rhombohedral SnZn<sub>4</sub>Se<sub>4</sub>Te [No. 160] / DFT (LDA) (remark: doubtful: it includes the strain energy of another functional's geometry) / formation energy per atom: -0.35 eV/atom
trigonal MoF<sub>6</sub> [No. 162] / rev-vdW-DF2 / theoretical band gap: 3.96 eV
monoclinic TaNb<sub>10</sub> [No. 12], (001) biaxial strain, ε = +1.5% / DFT-r2SCAN / maximum first-shell Nb–neighbour separation r<sub>max</sub>: 2.925 Å / strain perpendicular to the (001) plane: -2.174 %
cubic HfTa [No. 221] / r2SCAN-L / density of states N(E) averaged over approximately E<sub>F</sub> ± 0.2 eV: 1.915 states/eV per atom / avg. Fermi velocity v<sub>F</sub>: 4.086 10⁵ m/s
body-centered cubic P / HSE12s (remark: doubtful: it includes the strain energy of another functional's geometry) / E − E(R-3m): 840.9 meV atom⁻¹
monoclinic SbO<sub>2</sub> [No. 15], fixed BiO<sub>2</sub> cell / M06-HF / theoretical band gap: 9.07 eV [observed: unstrained SbO2 (Pna21): band gap 3.26 eV (powder, UV-vis absorption at room temperature)]
orthorhombic Nb<sub>6</sub>Mo<sub>5</sub>Ni [No. 71] / r2SCAN-L / density of states N(E) averaged over approximately E<sub>F</sub> ± 0.4 eV: 0.746 states/eV per atom
tetragonal ordered NiS<sub>0.5</sub>Se<sub>0.5</sub> [No. 115] / DFT-HSE06 (remark: doubtful) / theoretical band gap: 0.82 eV
rhombohedral Sr<sub>2</sub>La<sub>2</sub>CoW<sub>2</sub>O<sub>12</sub> [No. 166] / DFT-r2SCAN / largest on-site spin moment: 2.666 μ_B
okayamalite (Ca<sub>2</sub>B<sub>2</sub>SiO<sub>7</sub>), uniaxial strain ε = -1% along [100] / PBE0 / theoretical band gap: 8.47 eV
InGa5Al2As8 [C2], at 3 GPa / DSH / theoretical smallest valence-to-conduction band gap at the same k-point: 1.890 eV
orthorhombic Ca<sub>2</sub>Ga<sub>2</sub>O<sub>5</sub> [No. 46], (001) biaxial strain, ε = +2% / DFT-r2SCAN / mean atomic volume: 12.5 Å^3/atom
Cu3Nb2S8 [P-3m1], on the lattice of Pd3Nb2S8 / rVV10 / total magnetic moment per atom: 0.15 μ_B/atom
cubic KLaZrTiO<sub>6</sub> [No. 216] / r2SCAN+D3(BJ)-ATM / mean atomic volume: 12.9 Å^3/atom
tetragonal Ta<sub>2</sub>MnRu<sub>3</sub> [No. 123] / DFT-PBEsol / formation energy per atom: -0.24 eV/atom
hexagonal Sr<sub>2</sub>CuZn<sub>2</sub>Sb<sub>3</sub> [No. 194] / HSE12 / theoretical smallest valence-to-conduction band gap at the same k-point: 0.315 eV